* iridium diboride (Pmmn), at a pressure of 5 GPa: PBEsol volume 9.3 Å³/atom
* VHfS2Se2 (C2/m): r2SCAN+rVV10 volume 21.4 Å³/atom
* VWGe4 (C2/m), biaxial ε∥ = -2.4%, (100) plane: PBEsol volume 14.1 Å³/atom
* zirconium diiodide (R-3): rev-vdW-DF2 volume 33.5 Å³/atom; vs observed: ZrI2 (P21/m): volume = 31.61 Å³/atom (diffraction)
* β-tungsten, -0.5% axial strain in the [110] direction: PET-OMat-S (machine-learned potential) volume 16.4 Å³/atom; vs observed: unstrained W (Pm-3n): volume = 16.42 Å³/atom (diffraction)
* PuAl3 (Pm-3m): r²SCAN volume 19.1 Å³/atom
* AuGaBrI3 (P1): optB88-vdW volume 37.8 Å³/atom
* MoSnSe4 (Imm2): r2SCAN+rVV10 volume 24.5 Å³/atom
* NiCo6Pt (P-6m2): r2SCAN+rVV10 volume 11.3 Å³/atom
* ordered In0.8Ga0.2N (I-4): HISS volume 14.2 Å³/atom
* Al5WCo4 (P4/mmm): HISS volume 11.7 Å³/atom
* Sn3S2Te4 (P3m1): rev-vdW-DF2 volume 28.3 Å³/atom
* Y2FeAl4Ge2 (I4/mmm): PBEsol volume 18.1 Å³/atom
* tantalum diboride (R-3m): r²SCAN volume 9.8 Å³/atom; vs observed: TaB2 (P6/mmm): volume = 8.93 Å³/atom (diffraction)
* Cu2ZnGeTe4 (I-42m): r²SCAN volume 27.2 Å³/atom
* WC (P213): BEEF-vdW volume 10.7 Å³/atom; vs observed: WC (P-6m2): volume = 10.38 Å³/atom (diffraction)
* Al2GaP2As (I4mm): r²SCAN volume 17.0 Å³/atom
* IrAlF6 (R-3): HSE06 volume 11.8 Å³/atom
* Hf3Ta2NbN6 (P3m1): r²SCAN volume 11.0 Å³/atom
* TaTiSi (P-62m): OFR2 volume 15.5 Å³/atom
* ordered Cd0.8Hg0.2Se0.4Te0.6 (R3m), at a pressure of 1 GPa: HSE06 volume 32.1 Å³/atom
* ScNi2TaO6 (R3): HSE06 volume 10.8 Å³/atom
* HfZrAg8 (C2/m), +1.2% uniaxial strain along [100]: PET-OMAD-S (machine-learned potential) volume 17.5 Å³/atom
* CaCu6Si2 (P4/mmm): r²SCAN volume 14.0 Å³/atom
* GaB5N4P2 (P-6m2): rVV10 volume 12.9 Å³/atom
* Al2Ga2N2PAs (Cm): MACE-MPA-0 (machine-learned potential) (remark: doubtful: it relaxed to a cell whose proportions differ from the given one's by over 8%) volume 15.7 Å³/atom
* Fe3Ni (Cmmm): PBEsol volume 10.9 Å³/atom
* ordered Ba0.25Ca0.75O (Cmmm), at a pressure of 6 GPa: rigid-ion Morse (force field) volume 14.4 Å³/atom
* Au5In (P2/m): HSE06 volume 18.1 Å³/atom
* HfTi2Fe3Ir3Ga3 (Imm2): PET-OMat-S (machine-learned potential) volume 14.0 Å³/atom
* InAl4N2P3 (I-4m2): r²SCAN volume 16.5 Å³/atom
* MgGaAlSe3Te (P1): PET-MAD-S 1.6 (machine-learned potential) volume 27.3 Å³/atom